Simulation summary

[LAK] LaLuH2O2S2 in Pm: electron band mass = 1.87 m₀
[PBEsol] Ge2N2O in Cmc21, orthorhombic, [010] axis strained uniaxially by +2%: electron band mass = 0.31 m₀
[r²SCAN+D3(BJ)] C10H4N2S2 in P-1, triclinic, P = 2 GPa: electron band mass = 1.74 m₀
[SevenNet-l3i5 (machine-learned potential)] Ru6CoRh intermetallic in Pm-3, cubic: wavenumber of the lowest-lying optical phonon at the Brillouin zone centre (negative if imaginary) = -63.24 cm^-1
[WC] AlScZnSe2Te2 in C2, monoclinic: calculated minimum direct band gap = 1.077 eV
[LDA] 4H-tin disulfide: strong optical absorption onset E_onset at 10 μm⁻¹ = 2.422 eV, reflectance at 589 nm = 30.06 %, n at 589 nm = 3.393, extinction coefficient at 589 nm = 0.328, n at 193 nm = 2.324, extinction coefficient at 193 nm = 2.573 [expt.: SnS2 (P-3m1): refractive index = 2.16 (along c)]
[rVV10] C10H8Cl2F2N2Pt in P-1, at 0.5 GPa (remark: doubtful): hole effective mass (harmonic mean over directions) = 8.427 m₀
[r²SCAN0+SOC] In3Al5As3Sb5 in R3m: calculated band gap Eg = 1.0 eV
[HSE06+D3] C10H6In2F4N4 in C2/m, monoclinic (remark: doubtful): hole effective mass (harmonic mean over directions) = 2.976 m₀
[r2SCAN] Cu3AsS4 in I-42m, tetragonal: V/N = 18 Å3/atom [expt.: Cu3AsS4 (Pmn21): volume = 18.46 Å³/atom (diffraction)]
[PBEsol+SOC] HfFe4Al8 intermetallic in I4/mmm, tetragonal, P = 5 GPa: magnetic moment = 0.3 Bohr magnetons per atom
[r2SCAN] Nb2AlW12 in I4/m, +1.5% shear strain between [110] and [001]: near-Fermi-level density of states (DOS, window half-width ≈ 0.4 eV) = 0.549 states/eV per atom, E_strain = 1.273 meV per atom, τ = 1.716 GPa
[PET-OMat-S (machine-learned potential)] Fe3Ga intermetallic in Pm-3n, cubic: E_form = -0.1 eV/atom
[PBEsol] VSrSbO6 in P-1, triclinic, P-1 ordering, 33% unlike pairs: 50th-percentile optical transition energy = 6.548 eV, energy relative to the Cm ordering = -42.90 meV per atom
[HSE06] Zr2Nb2Ge3 in C2/m: V/N = 18 Å3/atom
[SevenNet-0 (machine-learned potential)] beryllium cadmium mercury sulfide Be3CdHg3S7 in R3m, rhombohedral, [0001] axis strained uniaxially by +0.5%: E_strain = 0.161 meV per atom, applied uniaxial stress (σ > 0 for tension) = 0.483 GPa
[HSE06+D3(BJ)] SnPt2S2Se4 in P3m1, +1.5% uniaxial strain along [0001], other dimensions held: near-Fermi-level density of states (DOS, window half-width ≈ 0.2 eV) = 0.046 states/eV per atom, E_strain = 0.516 meV per atom, applied uniaxial stress (σ > 0 for tension) = 0.576 GPa
[PBEsol] Ca4Cu3Zn intermetallic in Pmm2, orthorhombic: near-Fermi-level density of states (DOS, window half-width ≈ 0.2 eV) = 0.603 states/eV per atom
[TM] lead mercury zinc telluride Pb3Hg2ZnTe6 in Cm, monoclinic (remark: doubtful: it includes the strain energy of another functional's geometry): E_form = -0.2 eV/atom
[PBEsol] strontium iron tungstate in Fm-3m, cubic, opposite spins on successive (111) layers: V/N = 11 Å3/atom [expt.: Sr2FeWO6 (P21/c): volume = 12.57 Å³/atom (diffraction)]
[HSE06] WV2SiGe5 in P1, triclinic: near-Fermi-level density of states (DOS, window half-width ≈ 0.2 eV) = 0.251 states/eV per atom
[PBEsol] praseodymium cobalt chromium oxide Pr2CoCrO6 in R-3, rhombohedral: magnetic moment = 0.7 Bohr magnetons per atom
[LAK] ordered SnSe0.5Te0.5, nanosheet, +2% equibiaxial in-plane strain (remark: doubtful: it relaxed to a cell whose proportions differ from the given one's by over 8%): E_vac − E_VBM = 4.9 eV
[PBEsol] lanthanum yttrium lutetium oxide La3YLu2O9 in P3m1, trigonal: E_form = -3.5 eV/atom